Simulation summary

crystal, symmetry, theory, formation energy per atom [eV per atom], experimental value
joséite-B (Bi4Te2S), -, LDA, -0.24, -
orthorhombic VWCr4, Pmma, PET-OMat-S (machine-learned potential), 0.06, -
cubic lanthanum manganese oxide (LaMnO3), Pm-3m, r²SCAN, -3.02, "LaMnO3 (Pnma): formation enthalpy = -1425 kJ/mol, or -2.954 eV/atom (298.15 K, experimental standard enthalpy)"
SrCa3Ag4, P3m1, r2SCAN+rVV10, -0.13, -
RbHg2InTe4, I222, r²SCAN, -0.54, -
tetragonal NpIr2Ge2, I4/mmm, LDA, -0.27, -
monoclinic Cu3AsS4, Pc, PET-OMat-S (machine-learned potential), -0.17, "Cu3AsS4 (phase not stated): formation enthalpy = -172.2 kJ/mol (298 K, EMF)"
tetragonal Sr3Cu2Fe2O5Se2, I4/mmm, r²SCAN, -1.90, -